{"compound": "ordered In0.75Al0.25P", "space_group": "Cm", "method": "PET-OMat-S+D3(BJ) (machine-learned potential)", "mean atomic volume [A^3/atom]": 24.1}
{"compound": "AsTe", "space_group": "Fm-3m", "system": "uniaxial strain ∥ [001]: -1%", "method": "r²SCAN+D3(BJ)", "mean atomic volume [A^3/atom]": 25.0}
{"compound": "theta-Al2Cu", "method": "LDA", "mean atomic volume [A^3/atom]": 14.0, "lab value": "volume 14.96 Å³/atom (diffraction)"}
{"compound": "Y6As2SbBi3", "space_group": "C2/m", "system": "uniaxial strain ∥ [100]: -3%", "method": "PET-MAD-S 1.6 (machine-learned potential)", "mean atomic volume [A^3/atom]": 28.2}